Simulation summary

IrNaO₆Sr₃ (space group R3̄c) / r2SCAN / V/N: 14 Å³ per atom [experiment: volume = 14.08 Å³/atom (diffraction)]
ordered TlMg₀.₅Zn₀.₅F₃ (space group P4/mmm) / r2SCAN / V/N: 14 Å³ per atom
AsAu₂Cs (space group P4/nmm) / r2SCAN+rVV10 / V/N: 30 Å³ per atom
Al₂As₂Cs₂O₉ (space group P1̄) / r2SCAN / V/N: 18 Å³ per atom [experiment: volume = 17.66 Å³/atom (295 K, diffraction)]